Within MACE-MPA-0 (machine-learned potential), alpha-Sn (Fd-3m) (-3% biaxial strain in the (001) plane) is found to have an energy relative to the unstrained cell of 8.776 meV/atom and a mean in-plane stress, positive in tension of -1.325 GPa. Within PET-OMAD-S (machine-learned potential), face-centered cubic Au (under 3 GPa pressure) is found to have a shear modulus (Hill average) of 21.14 GPa, a Young's modulus (Hill average) of 60.99 GPa, an elastic constant C11 of 194.4 GPa, an elastic constant C12 of 167.7 GPa, an elastic constant C44 of 28.78 GPa and a Poisson's ratio (Hill average) of 0.443. In the lab, Au (Fm-3m) at ambient pressure shows a C12 of 169.7 GPa (single crystal, 0 K). In the lab, Au (fcc, Fm-3m) at ambient pressure shows a shear modulus of 27.6 GPa (293 K), a Young's modulus of 80 GPa (298 K), a C11 of 186 GPa (single crystal, 298 K), a C44 of 42 GPa and a Poisson's ratio of 0.44.